Simulation summary

Compound, Space group, Case, Theory, Remark, Result, experimental value
CuPt-ordered In0.5Ga0.5Sb, R3m, "(11-20)-oriented surface, 6.6 Å thick film", LDA, -, density of states within about 0.2 eV of the Fermi level 0.093 states/eV per atom, -
ordered NbAs0.5P0.5, Imm2, "(010)-oriented surface, 10.1 Å thick film", LDA, -, mean distance to the nearest neighbour 2.499 Å; distance between the film's outermost nuclei 8.754 Å; shortest distance between two atoms 2.444 Å, -
B2 Fe1 Ni1, P21/m, "(010)-oriented surface, 9.0 Å thick film", PBEsol, doubtful, density of states within about 0.2 eV of the Fermi level 0.463 states/eV per atom, -
Nb1 Te4 W1, P-6m2, -, PBEsol, -, density of states within about 0.4 eV of the Fermi level 0.473 states/eV per atom, -
ordered W0.5Mo0.5Te2, Pm, -, PBE+D3(BJ), -, mean spacing of the layers 6.699 Å, -
Hf1 S1 Se1, -, "neutral antisite selenium on the sulfur sublattice (site 1 of 3) in a sheet, 27-atom supercell", PBE, -, electron affinity 5.08 eV, -
In2PSb, P3m1, "(11-20) surface, 4.4 Å film", revPBE+D3(BJ), -, theoretical smallest direct gap 1.754 eV, -
F1 Li2, P-3m1, -, PBEsol, -, density of states within about 0.4 eV of the Fermi level 0.135 states/eV per atom, -
ordered W0.5Mo0.5S0.5Se1.5, P3m1, "neutral antisite sulfur on the tungsten sublattice, 24-atom cell, μi = μi(pure element)", vdW-DF-C09, doubtful: it includes the strain energy of another functional's geometry, formation energy 5.20 eV, -
InAlSb2, I-42d, "(110) surface, 6.7 Å film", HSE06@PBE, -, theoretical smallest direct gap 0.858 eV, -
ordered Mg0.5Cd0.25Zn0.25O, Pm, -, r2SCAN, doubtful: it includes the strain energy of another functional's geometry, formation energy -2.15 eV/atom, -
SiO2, Cc, -, HSE06@PBE, -, theoretical smallest direct gap 7.560 eV, "SiO2 (P42/mnm): optical gap = 8.75 eV (single crystal, 290 K, optical absorption threshold)"
Co1 Na3 O3, I-43m, -, PBE, -, lattice constant a 9.608 Å, -
Al1 As3 Ga2, I-4m2, "neutral gallium vacancy, 54-atom supercell", PBE, -, mean outward shift of the defect site's first shell of neighbours -0.162 Å; largest shift of a host atom 0.172 Å, -
ordered ZnS0.5Se0.5, P3m1, "(11-20)-oriented surface, 3.9 Å thick film", HSE06@PBE, -, electron affinity 3.01 eV, -
TiMoCu2, Pmn21, "(100) surface, 4.4 Å film", PBEsol, -, density of states within about 0.2 eV of the Fermi level 0.806 states/eV per atom, -